Cu2 Sn1 Zr1 (P6_3/mmc, #194)
functional: BEEF-vdW
ΔEf: -0.2 eV/atom

Na1 Ni16 Pd16 Si32 (Cm, #8), ISPIN = 1
functional: r2SCAN
ΔEf: -0.4 eV/atom

Ge1 Hf1 Pd6 (P4/mmm, #123)
functional: r2SCAN
ΔEf: -0.6 eV/atom

Fe3 Os1 Sc2 (P6_3/mmc, #194)
functional: r2SCAN
ΔEf: -0.3 eV/atom

Ca1 Mg2 N2 (P-3m1, #164)
functional: r2SCAN
ΔEf: -1.0 eV/atom

B1 Gd1 N2 (R-3c, #167)
functional: r2SCAN
ΔEf: -1.6 eV/atom

NiGa7(BF4)8 (P1)
functional: r2SCAN
ΔEf: -2.6 eV/atom

Li2NiSi (F-43m)
functional: r2SCAN
ΔEf: -0.3 eV/atom

Cu3 Ni7 (R-3m, #166)
functional: r2SCAN
ΔEf: 0.0 eV/atom

C1 N36 Zr30 (Cm, #8), ISPIN = 1
functional: r2SCAN
ΔEf: -1.7 eV/atom

Fe1 Ir1 O6 Sr1 (C2, #5)
functional: r2SCAN
ΔEf: -1.5 eV/atom

Ca1 P3 (C2/m, #12)
functional: r2SCAN+rVV10
ΔEf: -0.8 eV/atom

Al3 Ga2 O8 (C2/m, #12)
functional: r2SCAN
ΔEf: -2.6 eV/atom

Al3 Y2 (Fdd2, #43)
functional: r2SCAN
ΔEf: -0.5 eV/atom

Er1 Na1 O6 Ti2 (Pmc2_1, #26)
functional: r2SCAN
ΔEf: -3.4 eV/atom

Mn4 O13 Sr7 (P2_1/c, #14)
functional: r2SCAN
ΔEf: -2.7 eV/atom

Al2 Pd13 (C2/m, #12)
functional: PBEsol
ΔEf: -0.4 eV/atom

RhO2 (P42/mnm)
functional: r2SCAN
ΔEf: -1.0 eV/atom
experiment: formation enthalpy = -245 kJ/mol (extrapolated from measurements at 850 to 1,050 K, at 298 K, from a solid-state electrochemical cell's emf)

N1 V16 (P4/mmm, #123), ISPIN = 1
functional: r2SCAN
ΔEf: -0.2 eV/atom

α-Li2O, ISPIN = 1
functional: r2SCAN
ΔEf: -2.0 eV/atom
experiment: Li2O (Fm-3m): formation enthalpy = -598 kJ/mol (298 K, Kubaschewski thermochemical tables)

Hf8C3N4 (C2/m)
functional: r2SCAN
ΔEf: -1.5 eV/atom

P1 Pt5 Zn1 (P4/mmm, #123)
functional: r2SCAN
ΔEf: -0.5 eV/atom

Mg2 Na3 S6 Sb1 (C2/m, #12)
functional: r2SCAN
ΔEf: -1.2 eV/atom

In6 Pd1 Sr2 (P-3m1, #164)
functional: r2SCAN
ΔEf: -0.5 eV/atom